crystal, space group, system, functional, remark, result, lab value
(010) monoclinic Cu2 Ge1 Hg1 S3 Se1 surface, "Cm, #8", 3.9-Å-thick slab, PBEsol, -, electron affinity 4.73 eV, -
Ag1 S2 Y1, -, "slab cut parallel to the (001) plane, ~12 Å thick, indexed on the ordered crystal's axes", LDA, -, electron affinity 3.95 eV, -
monoclinic Mo3 S2 Se8 W2, "Cm, #8", "2D sheet, 1-layer", r²SCAN+D3(BJ), -, energy of formation -0.68 eV/atom, -
Zr4WZn3, P4/mmm, "Al substituting for Zn (next to 1 W, 5 Zn and 8 Zr), 1 in 12", PBEsol, -, density of states within about 0.4 eV of the Fermi level 0.671 states/eV per atom, -
trigonal Al1 Co2 Si2, "P-3m1, #164", -, r²SCAN+rVV10, -, density of states within about 0.4 eV of the Fermi level 0.316 states/eV per atom, -
monoclinic Cd1 Mg1 S2 Se1 Zn1, "Cc, #9", -, HSE06, -, median energy of the optical transitions 7.285 eV; energy of mixing from Mg2CdS2Se and Zn2CdS2Se in the Cmc21 structure 2.598 meV/atom, -
(11-20) hexagonal Co2 Ir1 Ni1 surface, "P-6m2, #187", 5.2-Å-thick slab, HSE06, -, density of states within about 0.2 eV of the Fermi level 0.287 states/eV per atom; spin polarisation near the Fermi level 11.48 %; largest spin moment on one atom 2.264 μB, -
orthorhombic Mn1 Mo1 V2, "Pmma, #51", -, mBEEF, -, density of states within about 0.4 eV of the Fermi level 0.585 states/eV per atom, -
(11-20) rhombohedral In2 O6 Sn1 Sr1 surface, "R-3, #148", 5.5-Å-thick slab, r2SCAN, -, surface energy 1.03 J/m2, -
cubic C1 In2 O1 Y6, "Fm-3m, #225", "O-site N, 1/4 substitution", PBEsol, -, substitution energy 2.38 eV, -
monoclinic In1 O4 Ta1, "C2/m, #12", -, r2SCAN, -, volume 14.2 Å³/atom, In1 O4 Ta1 (P2/c): volume = 11.98 Å³/atom (diffraction)
K5RbAu2Br4, C2, -, MACE-MPA-0 (machine-learned potential), -, transverse speed of sound in a polycrystal 1.365 km/s; elastic Debye temperature 134.2 K, -
(110) cubic Ag1 Cu1 In1 Sc1 surface, "F-43m, #216", 6.9-Å-thick slab, HSE06, doubtful: it includes the strain energy of another functional's geometry, surface energy 1.23 J/m2, -
monoclinic Se8 Sn2 Zr3, "C2/m, #12", -, PBEsol, without LO-TO splitting, top optical phonon 240 cm-1, -
tetragonal Co1 Sb2 Y1, "P4/nmm, #129", "neutral interstitial H atom, supercell size: 32 atoms", r2SCAN, -, density of states within about 0.4 eV of the Fermi level 0.465 states/eV per atom; spin polarisation near the Fermi level -13.62 %; net spin moment of the cell 8.357 μB; largest spin moment on one atom 1.194 μB, -
tetragonal zircon BiVO4, "I4_1/amd, #141", "vanadium-site Hf, x_Hf = 25%", PBEsol+U, doubtful, net spin moment of the cell 0.257 μB; largest spin moment on one atom 0.029 μB, -
tetragonal Al2 Ru1, "I4/mmm, #139", "Ru-site Ag, 1/16 substitution", r2SCAN, -, lattice constant a 3.138 Å; lattice constant c 8.435 Å; mean distance from the doped site to its 14 nearest neighbours 2.835 Å; change in volume per atom 0.948 %, -
Co1 Fe4 Si1, -, "slab cut parallel to the (101) plane, ~11 Å thick, indexed on the ordered crystal's axes", PBEsol, -, net moment 1.73 μB/atom, -
monoclinic Al2 Ba2 Ga2 S1 Se7, "Cm, #8", -, r2SCAN, -, bulk modulus 31 GPa, -
Al1 P1 S1 Zn1, -, "slab cut parallel to the (11-20) plane, around 13 Å in thickness, indices relative to the ordered structure's axes, outermost P exchanged for Sb", TASK, -, ionization energy 5.77 eV, -
tetragonal Ag1 Bi1 O8 W2, "I-4, #82", -, r²SCAN-L, -, calculated widest gap near the Fermi level 2.546 eV; calculated gap between filled and empty levels 2.546 eV, -
Ag2CdSiS3Se, Cm, "(010) surface, 15.7 Å film", HSE06, -, surface energy 0.34 J/m2, -
orthorhombic Cu2 O3 Sr1, "Pmmn, #59", -, PBEsol+DMFT, -, calculated band gap 1.18 eV, -
Cu2ZrTe3, C2/m, "(001) surface, 7.1 Å film", PBEsol, -, work function 4.16 eV, -
monoclinic Cd1 Hg1 Te5 Zn3, "Cm, #8", -, r²SCAN+D3(BJ)+SOC, doubtful: it includes the strain energy of another functional's geometry, energy of formation -0.45 eV/atom, -
orthorhombic Al2 Ga1 In1 N4, "Amm2, #38", "neutral vacancy on the In sublattice, supercell size: 32 atoms", rSCAN, -, net spin moment of the cell 3 μB; largest spin moment on one atom 0.540 μB, -
triclinic Au2 Ni2 Y3, "P-1, #2", -, r2SCAN, -, density of states within about 0.4 eV of the Fermi level 0.632 states/eV per atom, -
tetragonal PdS, -, "Pd-site Na (site 1 of 3), x_Na = 6.25%", mTASK, -, net spin moment of the cell 1.077 μB; largest spin moment on one atom 0.148 μB, -
trigonal Hf1 S2 Sn1 Te2, "P-3m1, #164", "neutral vacancy on the Te sublattice, supercell size: 24 atoms", LDA, -, density of states within about 0.4 eV of the Fermi level 0.378 states/eV per atom, -
tetragonal In2 Sb1 Te1, "P4/mmm, #123", -, PBEsol, -, calculated band gap 0.00 eV, -
tetragonal Ti4 Zn1, "I4/mmm, #139", "neutral Ti antisite on the Zn site, supercell size: 25 atoms", HSE06, -, density of states within about 0.4 eV of the Fermi level 0.875 states/eV per atom, -
La8RuIrPt2, P2/m, "neutral Pt vacancy, 24-atom cell", vdW-DF-cx, -, density of states within about 0.4 eV of the Fermi level 1.145 states/eV per atom, -